AgAl8Y3 in R3m, rhombohedral
functional: r2SCAN
cell volume per atom: 20 Å³/atom

AuLa2Pd3 in Fmmm, orthorhombic
functional: r2SCAN
cell volume per atom: 23 Å³/atom

CaLaY2 in R-3m, rhombohedral
functional: r2SCAN
cell volume per atom: 36 Å³/atom

CrNi12Zn3 in P4/mmm, tetragonal
functional: r2SCAN
cell volume per atom: 11 Å³/atom

C18H16Cl2N4O2S2 in P-1, triclinic
functional: r2SCAN+rVV10
cell volume per atom: 10 Å³/atom
lab value: volume = 11.07 Å³/atom (300 K, diffraction)

GePt9Sc2 in P4/mmm, tetragonal
functional: r2SCAN
cell volume per atom: 16 Å³/atom

In2La5Rh3 in I213, cubic
functional: r2SCAN
cell volume per atom: 27 Å³/atom

CuF4Mg in I4/mcm, tetragonal
functional: r2SCAN+U
cell volume per atom: 10 Å³/atom